In7AlP2As6 (space group Pm), at 2 GPa by HSE03 → calculated minimum direct band gap 0.715 eV
MgSnN2 (space group R3m) by HSE06 → calculated minimum direct band gap 0.731 eV; vs expt.: MgSnN2 (alloy, Fm-3m): band gap 2.3 eV
rhombohedral AlYN2 (space group R-3m) by HSE06 → calculated minimum direct band gap 3.358 eV
ordered HfSe1.5S0.5, freestanding sheet by PBEsol → calculated minimum direct band gap 0.528 eV
zinc-blende AlAs (space group F-43m) by GW (G0W0@PBE) → calculated minimum direct band gap 2.722 eV; vs expt.: smallest direct gap 3.02 eV (300 K)
monoclinic SiGeP2O (space group P21) by HSE06@PBE → calculated minimum direct band gap 2.204 eV
orthorhombic ordered Sn0.25Si0.75C (space group Amm2), -1.6% uniaxial strain along [100] by r2SCAN → calculated minimum direct band gap 1.538 eV
rock-salt SrSe (space group Fm-3m), +3% biaxial strain in the (001) plane by GW (G0W0@PBE) → calculated minimum direct band gap 4.127 eV; vs expt.: unstrained SrSe (NaCl type, Fm-3m): smallest direct gap 4.47 eV (single crystal, 2 K, direct gap at X point)
monoclinic ordered RuGe0.5Si0.5 (space group P21), +1.6% uniaxial strain along [001], other dimensions held by HSE06@PBE (remark: doubtful: the gap is so narrow that the bands may be crossed or inverted) → calculated minimum direct band gap 0.307 eV; vs expt.: unstrained RuGe0.5Si0.5 (alloy, P213): band gap 0.2 eV (electrical transport)
tetragonal ordered CdSe0.8Te0.2 (space group I-4m2) by PBE → calculated minimum direct band gap 0.371 eV; vs expt.: CdSe0.8Te0.2 (alloy, P63mc): band gap 1.56 eV (film, optical absorption)
trigonal Ge2Bi2Te5 by GW (G0W0@PBE) → calculated minimum direct band gap 0.891 eV
orthorhombic LiC (space group Immm), +2.4% biaxial strain in the (001) plane by PBE+D3 → calculated minimum direct band gap 3.702 eV
tetragonal Ge (space group P43212), +0.75% uniaxial strain along [110] by HSE06 (remark: doubtful: the step to a band edge, which was taken from another method's bands, may not hold here) → calculated minimum direct band gap 0.685 eV
orthorhombic Ti2La2O7 (space group Cmc21) by PBEsol → calculated minimum direct band gap 2.942 eV; vs expt.: Ti2La2O7 (monoclinic perovskite, P21): band gap 3.8 eV
monoclinic ordered Si0.5Ge0.5 (space group P21/m), +2% biaxial strain in the (001) plane by HSE06 → calculated minimum direct band gap 1.129 eV
CdZnS2 (space group P3m1) by HSE06@PBE → calculated minimum direct band gap 2.333 eV
LaIn2BO6 (space group R32) by LDA → calculated minimum direct band gap 1.127 eV
antifluorite K2Se (space group Fm-3m), +3% biaxial strain in the (001) plane, other dimensions held by r2SCAN → calculated minimum direct band gap 2.479 eV
orthorhombic ordered Sn0.5Si0.5O2 (space group Cmmm), +2.4% biaxial strain in the (010) plane by revTPSS → calculated minimum direct band gap 1.475 eV
Sc2YInO6 (space group R3), +1.5% biaxial strain in the (0001) plane by LDA → calculated minimum direct band gap 3.487 eV
smithsonite (ZnCO3) by revPBE → calculated minimum direct band gap 4.463 eV
cubic TiSrO3, +4.5% biaxial strain in the (001) plane by PBEsol → calculated minimum direct band gap 1.981 eV; vs expt.: unstrained TiSrO3 (cubic perovskite, Pm-3m): smallest direct gap 3.77 eV (single crystal, 300 K, spectroscopic ellipsometry)
hexagonal NaGeN (space group P63mc), on the lattice of AgGeN by PBE → calculated minimum direct band gap 1.949 eV
tetragonal SnCe2SiO8 (space group I-4m2), +2% biaxial strain in the (110) plane by PBE0 → calculated minimum direct band gap 3.605 eV
zinc-blende BP (space group F-43m) by PBEsol0 → calculated minimum direct band gap 5.039 eV; vs expt.: BP (F-43m): smallest direct gap 4.25 eV (film, photo- and electroreflectance)
trigonal BiAuNF (space group P3m1) by HSE06 → calculated minimum direct band gap 1.458 eV
hexagonal ordered In0.5Ga0.5S (space group P-6m2), on the lattice of InGaSe2 by r2SCAN → calculated minimum direct band gap 0.929 eV
rhombohedral ordered Ga0.5Al1.5O3 (space group R-3), +1% biaxial strain in the (0001) plane by LDA → calculated minimum direct band gap 4.727 eV; vs expt.: Ga0.5Al1.5O3 (alloy, R-3c): band gap 7.88 eV (film, XPS energy-loss onset)
YAlO3 (space group R-3c), +1% biaxial strain in the (0001) plane by HSE06@PBE → calculated minimum direct band gap 6.973 eV
rhombohedral GaAlO3 (space group R-3), +3% biaxial strain in the (0001) plane by HSE06@PBE → calculated minimum direct band gap 5.138 eV; vs expt.: GaAlO3 (alloy, R-3c): band gap 6.45 eV (film, XPS energy-loss onset)
trigonal ScGa2N3 (space group P3m1), on the lattice of Ga2AlN3 by GW (G0W0@PBE) → calculated minimum direct band gap 3.857 eV
orthorhombic ordered Ge0.5Si0.5O2 (space group Cmmm), +1.6% uniaxial strain along [100], other dimensions held by HSE06@PBE → calculated minimum direct band gap 4.871 eV